{"formula": "Pb4H6Cl10Si4", "sg": "P-1, no. 2", "case": "uniaxial strain ∥ [100]: -3.6%, transverse dimensions constant", "xc": "HSE06+D3(BJ)", "remark": "doubtful", "directionally averaged hole effective mass (harmonic mean) [m_e]": 4.767}
{"formula": "IrRhNi4Al6", "sg": "I4mm, no. 107", "xc": "GGA-PBEsol", "DOS within ~0.4 eV of EF [states/eV per atom]": 0.449, "Hill-averaged shear modulus GH [GPa]": 76.54, "VRH-averaged elastic modulus E [GPa]": 202.3, "single-crystal elastic constant C11 [GPa]": 324.9, "single-crystal elastic constant C12 [GPa]": 81.42, "single-crystal elastic constant C13 [GPa]": 159.8}
{"formula": "NbSi2", "sg": "Cmcm", "xc": "r2SCAN+rVV10", "cell volume per atom [Å³ per atom]": 14.9, "measured": "NbSi2 (P6222): volume 14.60 Å³/atom (diffraction)"}
{"formula": "ZnAlInS2Te2", "sg": "C2", "xc": "HSE06@PBE", "calculated Eg [eV]": 1.72}
{"formula": "CdAl4SbAs3Se", "sg": "Pm, no. 6", "case": "ε_biax = +2.25% in the (100) plane, all other strains zero", "xc": "PBE0-1/3", "calculated lowest direct band-gap energy E_dir [eV]": 2.600}
{"formula": "Ag3GeF7", "sg": "R3m", "xc": "SevenNet-l3i5 (machine-learned potential)", "cell volume per atom [Å³ per atom]": 13.8}
{"formula": "MgHgS2", "sg": "C2/c, no. 15", "xc": "HSE", "calculated lowest direct band-gap energy E_dir [eV]": 3.067}
{"formula": "Fe4Ni5Pt", "sg": "Amm2, no. 38", "xc": "EAM (force field)", "remark": "without LO-TO splitting", "ω_max(Γ) [cm⁻¹]": 300}